Computed values

Crystal  Symmetry  System  Method  Remark  Result  measured
trigonal BaPtBiO$_6$  P312  uniaxial strain ∥ [11-20]: +0.5%  r2SCAN meta-GGA  -  N(E) within ~0.2 eV of E$_F$ 0.872 states/eV per atom; strain energy per atom 0.109 meV atom⁻¹; σ (uniaxial, tension positive) 0.452 GPa  -
hexagonal Ni$_3$In  -  biaxially strained by +4.5% in the (11-20) plane  PBEsol+DMFT  -  maximum long-time d-shell magnetic moment in the paramagnetic phase 0.224 μ_B; maximum instantaneous local moment of a d shell 1.013 μ_B; quasi-particle mass in units of the bare band mass 1.978  -
cubic Cr$_4$PtGaS$_8$  F-43m  -  HSE06 hybrid DFT  -  largest local magnetic moment (spin contribution) 2.994 μ_B  -
orthorhombic VCo  Cmmm  -  vdW-DF3-opt2  -  N(E) within ~0.4 eV of E$_F$ 1.193 states/eV per atom  -
rhombohedral magnesium carbodiimide  R-3m  uniaxial strain ∥ [11-20]: -1.6%  DFT (PBEsol)  -  average volume per atom 11 Å3/atom  -
SrPtZn  P-6m2  -  DFT (PBEsol)  -  electrical resistivity at 300 K 11 μΩ·cm  -
monoclinic Sc$_6$SbAs$_2$Se$_3$  C2/m  -  HSE06 hybrid DFT  without LO-TO splitting  highest phonon wavenumber at q = 0 (without LO–TO splitting) 303 cm^-1  -
cubic Mg$_6$GeO$_8$  Fm-3m  -  PET-OMat-S (machine-learned potential)  -  longitudinal sound velocity v$_l$ (polycrystalline) 8.371 km/s; transverse wave speed c$_T$ in a polycrystalline solid 5.067 km/s; Debye characteristic temperature from elastic data 768.5 K  -
tetragonal MgHgZn$_2$Se$_4$  P-4m2  (001) biaxial strain, ε$_∥$ = -4.5%, ε$_⊥$ = 0  r2SCAN meta-GGA  without LO-TO splitting  highest phonon wavenumber at q = 0 (without LO–TO splitting) 364 cm^-1  -
tetragonal BeHg$_3$Te$_4$  I-42m  -  DFT-LDA  -  computed energy band gap 0.0 eV  -
trigonal MgZn$_3$Se$_4$  P3m1  -  HSE06 hybrid DFT  -  computed energy band gap 2.6 eV  -
half-Heusler MnCoTe  -  uniaxial strain ∥ [111]: -1.5%  DFT (PBEsol)  without LO-TO splitting  highest phonon wavenumber at q = 0 (without LO–TO splitting) 262 cm^-1  -
CaMgAu2  P4/mmm  -  MS-B86bl  -  N(E) within ~0.2 eV of E$_F$ 0.393 states/eV per atom; average Fermi velocity 8.385 10⁵ m/s  -
Al3SbAs2  I-4m2  -  DFT (PBEsol)  -  hole effective mass (harmonic mean over directions) 0.208 m_0; Voigt–Reuss–Hill shear modulus 35.27 GPa; Young's modulus (Voigt–Reuss–Hill average) 89.53 GPa; elastic stiffness constant C$_{11}$ 119.1 GPa; elastic stiffness constant C$_{12}$ 27.17 GPa  -
trigonal silver thioaluminate  P3m1  -  r2SCAN meta-GGA  -  lattice parameter along the a axis 3.512 Å; c 6.848 Å; mass per unit volume 4.516 g cm⁻³; average nearest-neighbor distance 2.409 Å  a = 3.5, c = 6.84 Å (diffraction); AgAlS2 (chalcopyrite, I-42d): density 3.94 g/cm³
orthorhombic CsAuS  Cmcm  -  HSE06 hybrid DFT  -  computed direct gap E$_g$,dir 2.944 eV  -
Ti2GeN  R-3m  -  DFT (PBEsol)  -  bulk elastic modulus 173 GPa  -
Sr2BiSbO6  R-3  at 4 GPa  evGW0@r²SCAN  -  computed energy band gap 3.8 eV  -
tetragonal ZnAgCu  I4mm  -  DFT (PBEsol)  -  N(E) within ~0.2 eV of E$_F$ 0.255 states/eV per atom; Voigt–Reuss–Hill shear modulus 34.62 GPa; Young's modulus (Voigt–Reuss–Hill average) 95.39 GPa; direction-averaged ω$_p$ 8.815 eV; bare in-plane plasma frequency ω$_p$,ab 9.154 eV; ω$_p$ ∥ c 8.095 eV  -
trigonal Mg$_2$Zn$_2$S$_3$Se  P3m1  uniaxial strain ∥ [11-20]: +1%  DFT (PBEsol)  without LO-TO splitting  highest phonon wavenumber at q = 0 (without LO–TO splitting) 380 cm^-1  -
tetragonal Pb$_4$GeTe$_5$  I4/mmm  -  HSE06 hybrid DFT  -  computed energy band gap 1.2 eV  -
orthorhombic CaMg$_2$CdO$_4$  Cmmm  biaxially strained by +3% in the (001) plane  r2SCAN meta-GGA  -  longest Mg–X distance (X = first-shell neighbor) 2.337 Å; ε$_⊥$ (normal to the (001) plane) -1.749 %  -
rhombohedral LaPd$_2$Ga  R-3m  -  DFT (PBEsol)  -  Debye characteristic temperature from elastic data 234.6 K  -
SnPb2SSe2  P-3m1  -  TM  -  average volume per atom 27 Å3/atom  -
tetragonal scheelite bismuth vanadium tetraoxide  -  biaxially strained by -3% in the (110) plane  mBEEF  -  computed direct gap E$_g$,dir 2.305 eV  -
orthorhombic gallium(I) chloride  Cmcm  -  rVV10  doubtful: the gap is so narrow that the bands may be crossed or inverted  computed direct gap E$_g$,dir 0.204 eV  -
tetragonal TaSb$_2$N$_3$  P4/mmm  -  MS1  -  computed energy band gap 0.0 eV  -
tetragonal MnFeAl$_2$  P4/mmm  biaxially strained by +2% in the (100) plane  HSE06 hybrid DFT  -  average volume per atom 14 Å3/atom  -
orthorhombic AgCuAl$_2$  Cmme  same cell size and shape as IrCuAl$_2$  DFT (PBEsol)  -  λ 0.450; electronic MFP λ$_e$ (T = 300 K) 10.55 nm  -
tetragonal CaLa$_2$Ga$_3$  P4/mmm  uniaxial strain ∥ [001]: +1.2%  HSE06 hybrid DFT  -  average volume per atom 26 Å3/atom  -
rhombohedral tin monophosphide  R-3m  -  rev-vdW-DF2  -  N(E) within ~0.2 eV of E$_F$ 0.091 states/eV per atom  -
monoclinic Hf$_7$ZrAl$_4$  Cm  -  r2SCAN meta-GGA  -  formation energy per atom -0.2 eV atom⁻¹  -